First-principles data

crystal, space group, case, functional, remark, result, experiment
tetragonal AsIn2N, #123, -, HSE06, -, density of states within about 0.4 eV of the Fermi level 0.332 states/eV per atom; highest zone-centre vibration of the computed cell 263.2 cm⁻¹, -
Ag2Ga2STe3, C2, -, PET-MAD-S 1.6 (machine-learned potential), -, shear modulus (Hill average) 15.45 GPa; Young's modulus (Hill average) 41.62 GPa; Poisson's ratio (Hill average) 0.347; longitudinal speed of sound in a polycrystal 3.407 km/s; transverse speed of sound in a polycrystal 1.650 km/s; elastic Debye temperature 181.4 K, -
B-O5V2, #15, "[001], [010] shear strain component = +4.5%", r2SCAN, -, lowest optical phonon at the zone centre (negative if imaginary) 116.9 cm⁻¹; mean electronic relative permittivity 7.830; long-wavelength refractive index (mean over directions) 2.798, "unstrained O5V2 (Pmmn): electronic permittivity = 4, refractive index = 2.42"
orthorhombic Pt2Ti, #63, -, PBEsol, -, density 16.03 g/cm³; mean distance to the nearest neighbour 2.644 Å; lattice constant a 8.375 Å; lattice constant b 4.764 Å; lattice constant c 4.548 Å; mean distance from the Pt site to its 12 nearest neighbours 2.778 Å, -
tetragonal AgPtW, #129, -, EAM (force field), without LO-TO splitting, highest zone-center phonon 174 cm⁻¹, -
monoclinic Pb3S5SeSn3, #8, -, HSE06, -, lattice constant a 7.062 Å; lattice constant b 12.23 Å; lattice constant c 7.982 Å; density 6.133 g/cm³; mean distance to the nearest neighbour 2.762 Å; β of the conventional cell 107.1 °, -
triclinic BrCl5CsGaGe, #1, at the lattice parameters of RbGaGeBrCl5, HSE12s, -, calculated smallest direct gap 4.248 eV, -
Ca2Hf3O8, C2/m, +2.25% shear strain between [100] and [010], TPSSh, -, calculated smallest direct gap 5.409 eV, -
LaCuHfS4, Imma, -, r2SCAN, -, calculated band gap 0.55 eV, -
CaGaN, P42/mmc, -, LDA, -, volume 15.8 Å³ per atom, CaGaN (P4/nmm): volume = 16.05 Å³/atom (diffraction)
B2 CoFe, Pm-3m, +1.2% biaxial strain in the (110) plane, HSE06, -, lowest optical phonon at the zone centre (negative if imaginary) 257.6 cm⁻¹, -
spinel ZnGa2O4, Fd-3m, -, PBEsol, -, lowest optical phonon at the zone centre (negative if imaginary) 127.4 cm⁻¹; mean lattice thermal conductivity at 300 K 22.68 W/(m K); mean lattice thermal conductivity at 300 K with a single isotope of each element 23.03 W/(m K), "thermal conductivity = 19.46 W/(m K) (polycrystal, 295 K)"
D022 TaPd3, I4/mmm, -, CHGNet 0.3.0 (machine-learned potential), -, lowest optical phonon at the zone centre (negative if imaginary) 70.42 cm⁻¹, -
orthorhombic BaMg2O3, #71, external pressure of 4 GPa, rigid-ion Morse (force field), -, volume 12.9 Å³ per atom, -
Sr2Au2Zn3Si3, C2, -, vdW-DF, -, formation energy -0.35 eV per atom, -
alpha-GeTe, #160, external pressure of 1.5 GPa, PBEsol, without LO-TO splitting, highest zone-center phonon 113 cm⁻¹, "GeTe (rhombohedral, R3m) at ambient pressure: highest zone-centre phonon = 122 cm⁻¹ (A1 mode, Raman)"
SnSTe, I212121, "-3% uniaxial strain along [100], other dimensions held", r2SCAN+D3(BJ)+SOC, -, "energy relative to the unstrained cell 3.604 meV/atom; uniaxial stress, positive in tension -1.181 GPa", -
orthorhombic AsIrTe, #31, -, HSE06, -, formation energy -0.61 eV per atom, -
zinc-blende CdTe, #216, uniaxially strained by +1% along [001], PET-OMat-S (machine-learned potential), -, "energy relative to the unstrained cell 0.276 meV/atom; uniaxial stress, positive in tension 0.229 GPa", -
tetragonal BaIKSe, #123, -, PET-OMAD-S (machine-learned potential), -, shear modulus (Hill average) 12.26 GPa; Young's modulus (Hill average) 31.09 GPa; elastic constant C11 48.71 GPa; elastic constant C12 26.09 GPa; elastic constant C13 3.29 GPa; elastic constant C33 43.72 GPa, -
rhombohedral CdP4STl4, #160, -, PBE0, -, volume 26.9 Å³ per atom, -
monoclinic BiCaS3, #12, -, LDA, doubtful: it includes the strain energy of another functional's geometry, formation energy -1.00 eV per atom, -
tetragonal Al2Au3Sc, #123, -, PBEsol, -, lowest optical phonon at the zone centre (negative if imaginary) 32.27 cm⁻¹, -
monoclinic AcRb2Te4Y, #10, -, TPSSh, -, calculated band gap 2.20 eV, -
monoclinic Ag2CO3, #11, external pressure of 8 GPa, PBEsol, without LO-TO splitting, highest zone-center phonon 1544 cm⁻¹, -
CsLaO2, R3m, -, HSE06, -, calculated smallest direct gap 4.411 eV, -
AgSe2O5, C2/c, -, HSE06+D3(BJ), -, calculated band gap 0.00 eV, -
In3Al3NP5, P3m1, at 1.5 GPa, r2SCAN, -, change in volume -1.684 %, -
rhombohedral Ga2O3, #160, biaxially strained by -1.5% in the (0001) plane, B1WC, -, calculated smallest direct gap 3.681 eV, "unstrained Ga2O3 (β, C2/m): smallest direct gap = 4.9 eV (ARPES)"
triclinic BiLa3O12Sc4, #1, biaxially strained by +2% in the (001) plane, HSE06, -, calculated band gap 4.74 eV, -
rhombohedral S2W, -, uniaxially strained by -0.5% along [11-20], PET-OMat-S+D3(BJ) (machine-learned potential), -, volume 17.6 Å³ per atom, unstrained S2W (R3m): volume = 17.74 Å³/atom (diffraction)
TiRhNiAl, F-43m, -, PBEsol, -, volume 13.2 Å³ per atom, -